Crystal  Symmetry  Method  Frequency of the lowest Γ-point optical mode (negative values denote imaginary frequencies) [cm-1]  Relative permittivity εr (electronic contribution, averaged over directions)  Zero-frequency electronic refractive index (directional average)  Birefringence Δn (ne − no)  observed
NiAs-type BaO  P6₃/mmc  DFT-PBEsol  81.78  4.663  2.159  0.060  BaO (Fm-3m): electronic permittivity = 3.83; BaO (rock-salt, Fm-3m): refractive index = 1.98 (at 589 nm)